MoTeSe, sheet by Stillinger-Weber (force field) (remark: without LO-TO splitting) -> top optical phonon 378 cm⁻¹
CaSnO3 (R-3), at 12 GPa by PET-MAD-S 1.6 (machine-learned potential) -> volume 12 Å³ per atom [experiment: CaSnO3 (R-3) at ambient pressure: volume 13.29 Å³/atom (diffraction)]
RbAu3Se2 (P-3m1), -0.75% uniaxial strain along [0001] by GW (G0W0@PBE) -> computed band gap 2.4 eV
tungsten disulfide (WS$_{2}$) (P6$_{3}$/mmc, hexagonal), -1.2% biaxial strain in the (0001) plane by PBE+D3(BJ) -> volume 17 Å³ per atom [experiment: unstrained WS2 (P63/mmc): volume 17.68 Å³/atom (diffraction)]
Ag1 Ni2 Sn1 (Fm$\bar{3}$m, cubic) by revPBE -> density of states within about 0.2 eV of the Fermi level 0.630 states/eV per atom, mean Fermi velocity 5.602 10⁵ m/s
vanadium diselenide (VSe$_{2}$) (P$\bar{3}$m1, trigonal) by PBE+D3(BJ) (remark: not the ground state) -> bulk modulus 41 GPa [experiment: bulk modulus 46.5 GPa (1T trigonal, 300 K, high-pressure powder x-ray diffraction)]
hcp hafnium, -1.5% biaxial strain in the (10-10) plane by PBE (remark: without LO-TO splitting) -> top optical phonon 111 cm⁻¹
Fe3 Li4 O8 Sb1 (C2/m, monoclinic) by r2SCAN -> largest spin moment on one atom 3.910 μB
Al1 As2 Ga2 Sb1 (I$\bar{4}$m2, tetragonal), +0.5% biaxial strain in the (001) plane by PBEsol -> computed band gap 0.2 eV
As1 B1 In1 P1 (Pmn2$_{1}$, orthorhombic), -1.6% biaxial strain in the (001) plane by PET-OMAD-S+D3(BJ) (machine-learned potential) -> energy relative to the unstrained cell 4.529 meV/atom, mean in-plane stress, positive in tension -2.517 GPa
Cs1 Re1 S4 (I4$_{1}$/amd, tetragonal) by MACE-MPA-0 (machine-learned potential) -> elastic constant C44 7.29 GPa, Poisson's ratio (Hill average) 0.342, longitudinal speed of sound in a polycrystal 2.338 km/s, transverse speed of sound in a polycrystal 1.145 km/s, elastic Debye temperature 117.6 K
ordered Sn$_{0.3}$Si$_{0.7}$ (R3m, rhombohedral), -0.75% biaxial strain in the (0001) plane by GFN1-xTB (tight binding) -> energy relative to the unstrained cell 1.193 meV/atom, mean in-plane stress, positive in tension -0.909 GPa